Calculated properties

According to WC, TaLaN2O in #99 has a calculated lowest direct bandgap of 0.895 eV. Experiment gives TaLaN2O (alloy, Imma) a band gap of 2.0 eV (optical measurement).